DFT results

GGA-PBEsol predicts that Mg4CuGaO6 [P2/m] has a cell volume per atom of 10 Å³/atom.
GGA-PBE predicts that Y3Ti3Al2C2 [P4mm] (+1.5% biaxial strain in the (100) plane) has a cell volume per atom of 19 Å³/atom.
r²SCAN gives thenardite-type Ag₂SO₄ a cell volume per atom of 14 Å³/atom. Experiment gives it a volume of 13.40 Å³/atom (diffraction).
r2SCAN+rVV10 gives ZrHf₃Se₅Te₃ [#6] a cell volume per atom of 28 Å³/atom.
PET-OMat-S (machine-learned potential) gives the tin zinc oxide SnZn₃O₄ [#156] a cell volume per atom of 14 Å³/atom.
r²SCAN predicts that the indium silver oxide InAgO [#111] has a cell volume per atom of 20 Å³/atom.
GGA-PBE predicts that Au2PbS3 [Cc] has a cell volume per atom of 35 Å³/atom.
rigid-ion Morse (force field) predicts that Ti3GeO8 [Cm] (-1.5% biaxial strain in the (100) plane) has a cell volume per atom of 11 Å³/atom.
r²SCAN predicts that AlSb [F-43m] has a cell volume per atom of 29 Å³/atom. When it is measured, the volume is 28.86 Å³/atom (diffraction).
rev-vdW-DF2 predicts that the cadmium tin copper oxide CdSn₂CuO₄ [#99] (external pressure of 1 GPa) has a cell volume per atom of 16 Å³/atom.
PET-OMat-S (machine-learned potential) predicts that SiSb [#194] has a cell volume per atom of 27 Å³/atom.
r2SCAN+D3(BJ) predicts that AlB₆N₇ [#42] (external pressure of 2 GPa) has a cell volume per atom of 9 Å³/atom.
MACE-MPA-0+D3(BJ) (machine-learned potential) predicts that the zinc aluminum tin oxide ZnAl₂SnO₆ [#164] has a cell volume per atom of 11 Å³/atom.
GGA-PBE predicts that the tantalum niobium carbide TaNb₄C₅ [#12] has a cell volume per atom of 11 Å³/atom.
GGA-PBE predicts that Zr2Ag [I4/mmm] has a cell volume per atom of 21 Å³/atom. Measurements on it find a volume of 21.08 Å³/atom (diffraction).
SevenNet-0 (machine-learned potential) predicts that the tungsten molybdenum oxide WMoO₆ [#99] (external pressure of 3 GPa) has a cell volume per atom of 14 Å³/atom.
GGA-PBE gives La3Ni3P7 [Amm2] a cell volume per atom of 17 Å³/atom.
PBE+D4 gives Al₃PNSb [#44] a cell volume per atom of 18 Å³/atom.
LDA gives KCaWNbO6 [F-43m] a cell volume per atom of 12 Å³/atom.
GGA-PBE gives SiGe [#187] (ε_biax = +0.8% in the (101̄0) plane) a cell volume per atom of 22 Å³/atom.
GGA-PBEsol predicts that Mg₄S₂SeTe [#156] (remark: doubtful) has a cell volume per atom of 26 Å³/atom.
EAM (force field) gives Fe₇Co intermetallic [#12] (under uniaxial strain of -1.5% in the [001] direction) a cell volume per atom of 12 Å³/atom.
PET-OMat-S (machine-learned potential) predicts that the yttrium zinc silicide YZnSi [#189] has a cell volume per atom of 19 Å³/atom.
PBE+D3(BJ) predicts that rock salt SnAs (external pressure of 1 GPa) has a cell volume per atom of 23 Å³/atom.